First-principles data

MnCuAl2 (P4/mmm); PBE; electronic density of states near the Fermi level (within about 0.2 eV): 0.412 states/eV per atom; average electron speed at the Fermi level: 4.568 10⁵ m/s; spin polarization near the Fermi level: -2.68 %; largest local spin magnetic moment μ_spin: 2.216 μ_B
ordered In0.25Ga0.75Te (P3m1, trigonal); LDA; V/N: 30.4 Å3/atom
T2-Mo5B2Si, (001) in-plane biaxial strain of +2.4%; PBEsol; V/N: 12.7 Å3/atom; vs measured: unstrained Mo5B2Si (I4/mcm): volume 12.47 Å³/atom (diffraction)
NbAl (R-3m, rhombohedral); PBE; V/N: 17.4 Å3/atom